optPBE-vdW predicts that intermetallic Mo3Ru (Immm) has a volume per atom of 15.5 A^3/atom.

Experimentally, BaZnO2 (P3121) has a volume of 17.00 Å³/atom (diffraction). rigid-ion Morse (force field) predicts that barium zinc oxide (Cmcm) has a volume per atom of 15.5 A^3/atom.

MACE-MPA-0+D3(BJ) (machine-learned potential) gives ordered Cd0.6Hg0.4Se (I-4m2) (-2% uniaxial strain parallel to [100]) a volume per atom of 29.1 A^3/atom.

LDA predicts that ordered Ti2Ge0.5Si0.5 (I422) has a volume per atom of 15.0 A^3/atom.